Simulation summary

At the HSE06 level, brucite-type H2FeO2 shows a calculated bandgap energy of 2.57 eV. According to r²SCAN, Cr2WHfN4 in P3m1 (on the lattice of Cr2WMoN4) (remark: doubtful) has a calculated bandgap energy of 0.00 eV. At the LDA+SOC level, CdMn3Te4 in P-3m1 shows a calculated bandgap energy of 0.00 eV. According to GFN1-xTB (tight binding), cubic GeC7 in P-43m, #215 has a calculated bandgap energy of 4.48 eV. At the GGA-PBE level, LiSbTi2S6 in R3 (-0.75% uniaxial strain along [0001]) shows a calculated bandgap energy of 0.51 eV. Experimentally, unstrained CuAl0.5Ga0.5O2 (alloy, R-3m) has a band gap of 2.84 eV (optical absorption). According to GW (G0W0 from PBE), trigonal Cu2GaAlO4 in P-3m1, #164 (lattice parameters set to Cu2InAlO4 values) has a calculated bandgap energy of 1.87 eV. At the GGA-PBE level, a sheet of magnesium oxide (MgO) shows a calculated bandgap energy of 2.93 eV. At the GW (G0W0 from PBE) level, cubic rubidium zinc fluoride shows a calculated bandgap energy of 7.15 eV.